Computed values

- tetragonal RuPd2NiGe2 (P-4m2, tetragonal): HSE06 volume 14.3 A^3/atom
- orthorhombic Nb3Mo3NiAl (Pmm2, orthorhombic): PBEsol volume 15.4 A^3/atom
- HfTa5Sn2 (P-4m2): PET-OMat-S (machine-learned potential) Hill shear modulus 38.77 GPa, Young's modulus (Voigt–Reuss–Hill average) 107.5 GPa, highest Gamma-point phonon wavenumber of the calculated cell 208.4 cm-1, E_mix (ref. Hf3Sn and Ta3Sn, both Pm-3n) 25.02 meV atom⁻¹, Poisson's ratio (Hill) 0.387, polycrystalline longitudinal elastic wave velocity v_l 3.844 km s⁻¹
- orthorhombic Hf2PdSi2 (Immm, orthorhombic): vdW-DF2 lowest zone-centre optic mode frequency (negative when imaginary) 97.97 cm-1
- tetragonal Ti3MoCo2 (P4/mmm, tetragonal): MS-B86bl calculated VBM–CBM gap 0.00 eV
- orthorhombic VPd2 (Cmcm, orthorhombic): MACE-MPA-0 (machine-learned potential) volume 14.7 A^3/atom; vs experiment: VPd2 (Immm): volume = 14.18 Å³/atom (diffraction)
- orthorhombic LiNaNb2O6 (Pmm2, orthorhombic): TPSSh calculated VBM–CBM gap 2.85 eV
- orthorhombic Mg2Cd2HgTe5 (Imm2, orthorhombic): r2SCAN+SOC volume 34.6 A^3/atom
- SrAuZn2Ge (I4mm), on the lattice of CaAuZn2Ge: r2SCAN ρ_ab (phonon-limited, 300 K) 14.25 μΩ·cm, ρ_c (phonon-limited, 300 K) 8.621 μΩ·cm, EPC constant λ 0.309, electronic MFP λ_e (T = 300 K) 13.23 nm
- tetragonal Rb2KTcO4 (I-4, tetragonal), under 5 GPa pressure: PBEsol volume 17.4 A^3/atom
- MgCdZnO3 (P3m1): B1WC calculated VBM–CBM gap 1.82 eV
- Cd5S4Se (R3m), at 8 GPa: HSE06 cell parameter a 4.046 Å, unit-cell edge length c 49.63 Å, density 5.447 g cm⁻³, ⟨d_NN⟩ 2.468 Å, minimum first-shell distance around S 2.451 Å, maximum first-shell S–neighbour separation r_max 2.466 Å